Computed values

## In₂Ga₃P₂As₃ (Imm2, no. 44), +1% biaxial strain parallel to (001)
HSE06 results
remark: without LO-TO splitting
maximum zone-center phonon frequency (no LO-TO splitting): 348 cm⁻¹

## MgCdS2 (I-42d)
PBEsol results
average electronic part of the relative permittivity: 5.008
long-wavelength index of refraction (isotropic average): 2.238
ne − no: 0.002

## TiRe3S5Te3 (P3m1)
PBEsol results
electronic density of states near the Fermi level (within about 0.4 eV): 0.805 states/eV per atom

## Au₂MgSiTe₄ (I4̄, no. 82)
PET-MAD-S 1.6 (machine-learned potential) results
remark: without LO-TO splitting
maximum zone-center phonon frequency (no LO-TO splitting): 325 cm⁻¹

## Sr₂CuPbTe₄ (P2/m, no. 10)
optB88-vdW results
electronic density of states near the Fermi level (within about 0.2 eV): 0.615 states/eV per atom

## ZnSnAsSb (R3m, no. 160)
PBEsol results
mean atomic volume: 27.7 Å3/atom

## GaBP₂ (P4̄m2, no. 115), +0.8% strain applied along the [100] axis
LDA results
mean atomic volume: 15.4 Å3/atom

## Hf₄Zr₂TiCrN₄ (Imm2, no. 44)
PET-OMat-S (machine-learned potential) results
Debye temperature from elastic wave velocities: 414.8 K

## CaPdGa2Ge (I4mm)
PET-OMat-S (machine-learned potential) results
remark: without LO-TO splitting
maximum zone-center phonon frequency (no LO-TO splitting): 216 cm⁻¹

## ZrTaMo₂ (Fm3̄m, no. 225)
MACE-MPA-0 (machine-learned potential) results
remark: without LO-TO splitting
maximum zone-center phonon frequency (no LO-TO splitting): 185 cm⁻¹

## Na2InGaTe4 (I-42m)
PBEsol results
mean atomic volume: 35.6 Å3/atom

## Ga₂Al₂Bi₃Sb (C2, no. 5)
r2SCAN results
highest Γ-point phonon frequency of the simulation cell: 298.5 cm⁻¹
ΔH_mix relative to GaAlBi₂ (I4̄2d) and GaAlSb₂ (I4̄2d): 3.568 meV/atom

## Pd₂In₃ (P3̄m1, no. 164), -0.8% biaxial strain parallel to (0001)
TM results
remark: doubtful: the k-mesh, or the interpolation on it, may be too coarse
E_strain: 1.469 meV/atom
average in-plane stress (σxx + σyy)/2 (tensile > 0): -1.618 GPa

## La2ZnGa3Al4 (P-4m2)
PET-OMAD-S (machine-learned potential) results
formation enthalpy: -0.40 eV per atom

## MnZnGe (I4/mmm, no. 139)
HSE06 results
remark: doubtful
mean atomic volume: 17.0 Å3/atom

## Ag₂InBS₄ (I4̄, no. 82), +3% biaxial strain in (001), no Poisson relaxation
GW (G₀W₀@HSE06) results
calculated VBM–CBM gap: 2.32 eV

## Ti₂Rh₂SbAs (P4̄m2, no. 115)
HSE06 results
lowest zone-center optical phonon frequency (negative if imaginary): 120.5 cm⁻¹

## LaSCl (Pnma)
r2SCAN results
mean atomic volume: 24.1 Å3/atom
observed: LaSCl (Pbcm): volume 28.01 Å³/atom (diffraction)

## AlSeI (C2/m, no. 12)
rVV10 results
calculated VBM–CBM gap: 1.64 eV

## HfTiNi6 (Cmmm)
PBEsol results
lowest zone-center optical phonon frequency (negative if imaginary): 102.3 cm⁻¹

## La₂TeS (P6₃/mmc, no. 194)
PET-MAD-S 1.6 (machine-learned potential) results
bulk elastic modulus: 66 GPa

## Ga2InAsSb2 (Imm2), +1.5% uniaxial strain along [001]
HSE06 results
calculated VBM–CBM gap: 0.24 eV

## MgZn2O3 (Immm)
r2SCAN+D3(BJ) results
remark: doubtful: it includes the strain energy of another functional's geometry
formation enthalpy: -1.78 eV per atom

## ZnGe₄O₉ (C2, no. 5)
HISS results
calculated minimum vertical band gap: 5.404 eV